GGA-PBEsol run on Hf4In2BO in P-3m1 finished: calculated Eg = 0.00 eV
non-SCC DFTB+LJ (tight binding) run on B1 N1, isolated sheet, in-plane strain: +0.75%, biaxial (remark: without LO-TO splitting) finished: highest optical phonon frequency at Γ = 1360 cm^-1
LDA run on nitratine (NaNO₃), (11-20) in-plane biaxial strain of -1.5% (remark: doubtful) finished: reciprocal of the direction-averaged inverse hole effective mass = 6.499 m_e
r2SCAN+D3(BJ)-ATM run on rhombohedral ordered In₁.₅Ga₀.₅O₃ in R-3, no. 148, 12% unlike-species pairs, R-3 ordering finished: formation energy from the elements = -1.89 eV per atom
PBE+U run on orthorhombic Ba4 Co2 O9 Sb2 in Fmmm, no. 69 finished: a-axis length = 8.531 Å, cell length b = 8.736 Å, c-axis lattice parameter = 16.00 Å
GGA-PBEsol run on Sb2Se2Te, sheet, +3% biaxial strain in its plane finished: total energy per atom referenced to zero strain = 13.58 meV/atom, avg. in-plane σ2D (tension > 0) = 2.394 N/m
GGA-PBE run on tetragonal Nb1 O6 Sr2 Ti1 in P4/mmm, no. 123, (001)-plane biaxial strain: -3%, cell clamped out of plane finished: total energy per atom referenced to zero strain = 34.81 meV/atom, average in-plane stress (tensile positive) = -15.27 GPa
rev-vdW-DF2 run on ThCr2Si2-type SrPd₂Sb₂ in I4/mmm, no. 139 finished: electronic DOS in a window of about ±0.2 eV centered on the Fermi energy = 0.394 states/eV per atom
PET-OMat-S (machine-learned potential) run on tetragonal Cl1 Cs2 I5 Sn1 in I4mm, no. 107, at 1 gigapascals finished: atomic volume = 42.6 A^3/atom
GGA-PBE run on Ga3 N1 Sb2, isolated sheet finished: calculated Eg = 0.00 eV
PBE+U run on monoclinic Mn3 Nb1 O16 P4 in Pm, no. 6 finished: atomic volume = 13.1 A^3/atom
PBE+D3(BJ) run on trigonal Pt1 S2 in P-3m1, no. 164, +0.8% uniaxial strain parallel to [1-100] finished: total energy per atom referenced to zero strain = 0.590 meV/atom, stress along the uniaxial loading direction (positive for tension) = 1.389 GPa
GGA-PBE run on monoclinic ordered Hg₀.₂₅Zn₀.₇₅Se₀.₂₅S₀.₂₅Te₀.₅ in Cm, no. 8 (remark: without LO-TO splitting) finished: highest optical phonon frequency at Γ = 249 cm^-1
PET-MAD-S 1.6 (machine-learned potential) run on orthorhombic Mo1 O6 Se1 in Cmmm, no. 65 finished: lowest zone-centre optic mode frequency (negative when imaginary) = -186.5 cm^-1
PET-OMat-S (machine-learned potential) run on L10 AuCu, (001) in-plane biaxial strain of +1% finished: atomic volume = 14.9 A^3/atom; vs experimental value: unstrained AuCu (P4/mmm): volume 14.39 Å³/atom (diffraction)
r²SCAN run on cubic Ni1 Si2 in Fm-3m, no. 225 finished: K0 = 164 GPa